Ca2SnGe2 (P4/mbm): theory against experiment

### Lattice constant c
| source | value | notes |
|---|---|---|
| r2SCAN | 4.47 Å | calculated |
| expt. | 4.456 Å | diffraction structure refinement |

### Lattice constant a
| source | value | notes |
|---|---|---|
| r2SCAN | 7.409 Å | calculated |
| expt. | 7.486 Å | diffraction structure refinement |